According to r²SCAN, fergusonite-type samarium tantalate (remark: without LO-TO splitting) has a highest zone-center phonon frequency of 812 cm⁻¹.
At the r²SCAN level, gadolinium aluminum oxide (Gd3AlO6) (Cmc2_1) (remark: without LO-TO splitting) shows a highest zone-center phonon frequency of 744 cm⁻¹.
At the HSE level, LuVO4 (C2/m) (remark: without LO-TO splitting) shows a highest zone-center phonon frequency of 980 cm⁻¹. When LuVO4 (I41/amd) is measured, the highest zone-centre phonon is 900 cm⁻¹ (single crystal, polarized micro-Raman spectroscopy).
According to HSE, LaHfSbO6 (P312) (remark: without LO-TO splitting) has a highest zone-center phonon frequency of 675 cm⁻¹.